First-principles data

Within vdW-DF-C09, Sr2LaTaO6 (R-3) is found to have a calculated band gap of 3.61 eV.
TeO3 (tellurium(VI) oxide) (R-3c) (-0.8% uniaxial strain along [0001]) was studied in r2SCAN+D3(BJ), where its calculated band gap equals 2.07 eV. In experiments on unstrained TeO3 (R-3c), the optical gap is 3.1 eV (at an unstated temperature, by diffuse reflectance).